Q: What does Hartree-Fock give for magnesium germanium arsenide (I-42d) (remark: without LO-TO splitting)?
A: The top zone-centre optical mode is 307 cm^-1.

Q: What does GGA-PBEsol give for MgZrZn (P4/nmm) (remark: without LO-TO splitting)?
A: The top zone-centre optical mode is 238 cm^-1.

Q: What does Stillinger-Weber (force field) give for HgCd2SSe2 (P3m1) (remark: without LO-TO splitting)?
A: The top zone-centre optical mode is 360 cm^-1.

Task: estimate the GGA-PBEsol result for RuPt2Al4 (R-3m) (+1% axial strain in the [0001] direction) (remark: without LO-TO splitting).
Answer: top zone-centre optical mode 350 cm^-1

Q: What does r²SCAN give for NiAs-type AuSn (+1% axial strain in the [0001] direction) (remark: without LO-TO splitting)?
A: The top zone-centre optical mode is 149 cm^-1.

Task: estimate the GGA-PBEsol result for MgZrIrIn (F-43m) ((001) in-plane biaxial strain of +3%) (remark: without LO-TO splitting).
Answer: top zone-centre optical mode 290 cm^-1

Q: What does SevenNet-l3i5 (machine-learned potential) give for V2AgPd5 (I4/mmm) (cell parameters taken from V2NiPd5) (remark: without LO-TO splitting)?
A: The top zone-centre optical mode is 268 cm^-1.

Task: estimate the rVV10 result for C6H4ClNO2 (P1) (at 4 gigapascals) (remark: without LO-TO splitting).
Answer: top zone-centre optical mode 3164 cm^-1

Task: estimate the SevenNet-0 (machine-learned potential) result for CeAg2Ga (Fm-3m) (remark: without LO-TO splitting).
Answer: top zone-centre optical mode 104 cm^-1

Q: What does r²SCAN give for InGa5Sb5As (P3m1) (remark: without LO-TO splitting)?
A: The top zone-centre optical mode is 249 cm^-1.

Q: What does HSE06+D3 give for Ti3SO5 (P31m) (remark: without LO-TO splitting)?
A: The top zone-centre optical mode is 652 cm^-1.

Task: estimate the r²SCAN result for Sn2TaNbO7 (Cm) (remark: without LO-TO splitting).
Answer: top zone-centre optical mode 837 cm^-1

Task: estimate the SevenNet-l3i5 (machine-learned potential) result for Hf3Ru2Ir (P4/mmm) (remark: without LO-TO splitting).
Answer: top zone-centre optical mode 167 cm^-1

Task: estimate the r2SCAN+rVV10 result for orthorhombic GeS (Pnma) (+1.6% uniaxial strain along [001]) (remark: without LO-TO splitting).
Answer: top zone-centre optical mode 340 cm^-1

Task: estimate the N12 result for TiSiC2 (P3m1) (remark: without LO-TO splitting).
Answer: top zone-centre optical mode 736 cm^-1

Task: estimate the SevenNet-0 (machine-learned potential) result for Mn5Al2 (R-3m) (remark: without LO-TO splitting).
Answer: top zone-centre optical mode 341 cm^-1

Task: estimate the r²SCAN result for SbTe2 (C2/m) (remark: without LO-TO splitting).
Answer: top zone-centre optical mode 168 cm^-1

Q: What does HSE06 give for K2SnCl2I4 (C2/m) (remark: without LO-TO splitting)?
A: The top zone-centre optical mode is 273 cm^-1.

Task: estimate the CHGNet 0.3.0 (machine-learned potential) result for YPd2Al (P63/mmc) (at 9 gigapascals) (remark: without LO-TO splitting).
Answer: top zone-centre optical mode 229 cm^-1

Task: estimate the GGA-PBEsol result for RbPF6 (C2/m) (remark: without LO-TO splitting).
Answer: top zone-centre optical mode 809 cm^-1

Task: estimate the GGA-PBEsol result for Al6P2AsSb3 (P3m1) (remark: without LO-TO splitting).
Answer: top zone-centre optical mode 430 cm^-1

Task: estimate the GGA-PBEsol result for Ta2Pt3 (I4/mmm) (remark: without LO-TO splitting).
Answer: top zone-centre optical mode 176 cm^-1

Task: estimate the r2SCAN+D3(BJ) result for TaPdTe3S (P3m1) (remark: without LO-TO splitting).
Answer: top zone-centre optical mode 290 cm^-1

Q: What does GGA-PBEsol give for Au3SbSe4 (P-43m) (remark: without LO-TO splitting)?
A: The top zone-centre optical mode is 158 cm^-1.

Q: What does GGA-PBEsol give for cupric oxide (P42/mmc) (-1.6% axial strain in the [100] direction) (remark: without LO-TO splitting)?
A: The top zone-centre optical mode is 540 cm^-1.
In the lab, unstrained CuO (monoclinic tenorite, C2/c) shows a highest zone-centre phonon of 633.5 cm⁻¹ (powder, in situ Raman).

Task: estimate the SevenNet-l3i5 (machine-learned potential) result for Pb2Hg3Te5 (I-4m2) (remark: without LO-TO splitting).
Answer: top zone-centre optical mode 113 cm^-1

Task: estimate the GGA-PBEsol result for GaSb2O4Br (P4/mmm) (remark: without LO-TO splitting).
Answer: top zone-centre optical mode 590 cm^-1

Q: What does r²SCAN give for YScIn2N4 (I4/mmm) (at 8 gigapascals) (remark: without LO-TO splitting)?
A: The top zone-centre optical mode is 529 cm^-1.

Task: estimate the HSE06+D3(BJ) result for Cr3S2 (I4/mmm) (remark: without LO-TO splitting).
Answer: top zone-centre optical mode 454 cm^-1

Task: estimate the PET-OMAD-S (machine-learned potential) result for Mg2HfGeSe6 (R3) (remark: without LO-TO splitting).
Answer: top zone-centre optical mode 241 cm^-1

Task: estimate the HSE06 result for Zn4SeS2Te (Cm) (+1.2% uniaxial strain along [100]) (remark: without LO-TO splitting).
Answer: top zone-centre optical mode 290 cm^-1

Q: What does GGA-PBEsol give for ordered Sn1.5Si1.5Pb (P3m1) ((10-10) in-plane biaxial strain of -0.5%) (remark: without LO-TO splitting)?
A: The top zone-centre optical mode is 320 cm^-1.